DFT results

* ZrHf₂C₂N [#156]: PBEsol crystallographic density D_x 11.11 g/cm3, average nearest-neighbour interatomic distance 2.278 Å, lattice parameter along the a axis 3.249 Å, cell length c 7.952 Å, mean distance d_avg of the 6 nearest atoms from the Zr site 2.305 Å
* ordered Hf₀.₅Zr₀.₅C [#8]: PET-OMAD-S (machine-learned potential) atomic volume 12.5 Å³ per atom
* NbMo₃C₂N₂ [#156]: PBE C33 742.5 GPa, C44 231.3 GPa, Voigt-Reuss-Hill Poisson ratio ν_VRH 0.227, isotropic aggregate V_P 8.534 km s⁻¹, S-wave velocity of the polycrystalline material 5.069 km s⁻¹, elastic-constant Debye temperature T_D 763.0 K
* TiTaSi4 [Pm]: LDA electronic density of states near the Fermi level (within about 0.4 eV) 0.400 states/eV per atom, energy relative to the P21/m ordering with 67% unlike pairs -1.109 meV per atom
* ZnGeO2 [Cm], on the lattice of SnGeO2: LDA (remark: doubtful: the gap is so narrow that the bands may be inverted) m_h* (harmonic average over directions) 1.348 mₑ
* MnSbS3 [R-3], -0.8% biaxial strain in the (0001) plane: rVV10 lattice parameter along the a axis 6.388 Å, cell length c 17.80 Å, crystallographic density D_x 4.321 g/cm3, average nearest-neighbour interatomic distance 2.417 Å, shortest S nearest-neighbour distance 2.358 Å, longest S–neighbour distance in the first coordination sphere 2.939 Å
* Hg4ZnS5 [I-4m2]: PBE atomic volume 25.5 Å³ per atom
* Mo₃TlTe₃ [#176], -1.5% biaxial strain in the (10-10) plane: SevenNet-l3i5 (machine-learned potential) strain energy 3.312 meV per atom, mean in-plane stress σ_∥ (positive = tensile) -1.333 GPa
* TaPt₃Se₈ [#10], +3.6% biaxial strain in the (100) plane: PBE+D3(BJ) theoretical energy gap 0.00 eV
* GeSSe [#156]: PBE+D3(BJ) formation energy per atom -0.24 eV per atom
* PbSi₃C₄ [#156], +0.75% uniaxial strain along [11-20]: PBE atomic volume 12.4 Å³ per atom
* ZnVFeO4 [Cmcm]: PBE+U formation energy per atom -1.94 eV per atom
* tetragonal VIr, +1.5% biaxial strain in the (001) plane: PBE atomic volume 14.1 Å³ per atom; vs measured: unstrained VIr (P4/mmm): volume 14.00 Å³/atom (diffraction)
* MoGeSi [#123], -0.75% biaxial strain in the (001) plane: MACE-MPA-0 (machine-learned potential) atomic volume 14.4 Å³ per atom
* ordered Sc₀.₅In₀.₅N [#12], +1.5% biaxial strain in the (001) plane: MACE-MPA-0 (machine-learned potential) atomic volume 12.4 Å³ per atom
* Li2TaNbO6 [R-3], +2% biaxial strain in the (0001) plane: SevenNet-l3i5 (machine-learned potential) atomic volume 11.3 Å³ per atom
* Cs₃Sr [#221], on the lattice of Rb3Sr: SCAN electronic density of states near the Fermi level (within about 0.2 eV) 1.280 states/eV per atom, Fermi-surface average of v_F 3.045 10⁵ m/s
* RhCo [#187], +3% biaxial strain in the (0001) plane: PBEsol net magnetic moment μ 1.24 μB/atom
* HfSiO₄ [#216], -1.6% biaxial strain in the (001) plane: HSE06@PBE theoretical minimum vertical band gap 6.352 eV
* HfZrSnSe₆, two-dimensional crystal: PBEsol (remark: doubtful: the gap is so narrow that the bands may be crossed or inverted) theoretical energy gap 0.07 eV
* YSc₄AlN₆ [#8]: PET-OMat-S (machine-learned potential) (remark: without LO-TO splitting) highest phonon wavenumber at q = 0 (without LO–TO splitting) 626 1/cm
* Sc3GaC [Pm-3m]: PBE compression modulus 102 GPa
* Cu2O [Pn-3m], +1.5% uniaxial strain along [110]: MACE-MPA-0 (machine-learned potential) atomic volume 13.2 Å³ per atom; vs measured: unstrained Cu2O (Pn-3m): volume 12.96 Å³/atom (diffraction)
* rutile-type ZrO₂ [#136], +3.6% biaxial strain in the (001) plane, other dimensions held: PBEsol (remark: without LO-TO splitting) highest phonon wavenumber at q = 0 (without LO–TO splitting) 688 1/cm; vs measured: unstrained ZrO2 (monoclinic, P21/c): highest zone-centre phonon 753 cm⁻¹ (powder, Raman spectroscopy)